First-principles data

## MgZrPdGa in F-43m, No. 216
OFR2 results
E_f: -0.6 eV atom⁻¹

## Cd2HgSeTe2 in Imm2, No. 44
PBEsol results
minimum optical phonon frequency ω_min at the Γ point (imaginary modes negative): 23.37 cm⁻¹

## SrHOI in P63mc, No. 186, at 1.5 GPa
GW (G₀W₀@r²SCAN) results
calculated minimum vertical band gap: 5.982 eV

## fluorite-type CrO2
WC results
cell volume per atom: 8 Å³/atom
measured: CrO2 (P42/mnm): volume = 9.50 Å³/atom (diffraction)

## SrZn2O3 in Immm, No. 71
LMBJ results
harmonic mean of the directional hole effective masses: 1.308 mₑ

## MgSc2Pd3 in P4/mmm, No. 123
PBEsol results
minimum optical phonon frequency ω_min at the Γ point (imaginary modes negative): 84.31 cm⁻¹
300 K lattice-scattering resistivity in the basal plane: 12.24 μΩ·cm
300 K lattice-scattering resistivity along c: 10.02 μΩ·cm
electron-phonon interaction constant lambda: 0.285
conduction-electron mean free path at room temperature: 9.004 nm

## LiZn2GaMg in I-4m2
PET-MAD-S 1.6 (machine-learned potential) results
E_f: -0.1 eV atom⁻¹

## Nb2Ni3RhAl6 in I4mm, No. 107, at 10 GPa
r2SCAN results
calculated VBM–CBM gap: 0.0 eV